Computed values

NiTeS, neutral S vacancy (V_S) in a sheet, 36-atom cell | r²SCAN+rVV10 | calculated HOMO-LUMO gap 0.000 eV
ScIn3GaN5 (R3m) | PET-OMat-S (machine-learned potential) | cell volume per atom 14.9 Å³ per atom
Fr₂NaFeCl₆ (#225), neutral O interstitial (Oᵢ), 30-atom cell | r²SCAN | maximum displacement of a host atom from its unrelaxed position 0.304 Å
SrSc₂Te₄ (#11) | PBE0-1/3 | calculated widest band gap in the vicinity of the Fermi level 1.871 eV | calculated HOMO-LUMO gap 1.871 eV
TiTaRuAl5 (P4/mmm), neutral Ta-on-Al antisite (next to 8 Al and 4 Ta), 32-atom cell, from the pure elements | GGA-PBEsol | E_f 0.11 eV
Ni₇GaAs₂ (#139) | HSE | D(E) averaged from about 0.4 eV below to about 0.4 eV above EF 0.279 states/eV per atom
MnPt₂Ag (#123), neutral Pt-on-Ag antisite defect (Pt_Ag), 32-atom cell, from the pure elements | r²SCAN | E_f -0.02 eV
cubic inverse perovskite Ca₃GeO, As substituting for O (As_O), 1 in 7 | HSE | calculated widest band gap in the vicinity of the Fermi level 0.356 eV | calculated HOMO-LUMO gap 0.000 eV; vs lab value: Ca3GeO (Imma): optical gap 0.8 eV (from a Tauc plot for a direct gap, at room temperature, by diffuse reflectance, on a pressed powder)
ZnBi2F12, O substituting for F (site 2 of 6) in a sheet, 2.78% O | r²SCAN | total spin moment ms of the cell 1 μB | maximum local spin moment 0.896 μB
H2V2O5 (C2/m) | r²SCAN | E_f -2.06 eV/atom
Pd8Ga2Ge (Immm), (010) surface, 10.5 Å film | r²SCAN+SOC | work function 4.81 eV
Ge₃Si (#26) | r²SCAN | cell length a 3.950 Å | lattice constant b 6.835 Å | c-axis length 6.523 Å
Pt₂Pd₅ (#12) | WC | D(E) averaged from about 0.2 eV below to about 0.2 eV above EF 1.998 states/eV per atom
Nb2TiVO8 (Imm2), (100) surface, 10.0 Å film | HSE (remark: doubtful: a label or description may not fit the structure that was computed) | electron affinity 4.32 eV
HfZrAg(110) (#123), 9.0 Å film | LDA | calculated energy gap 0.00 eV
In₃Ga₂Al₃P₈ (#6) | GFN1-xTB (tight binding) | bulk modulus K 71 GPa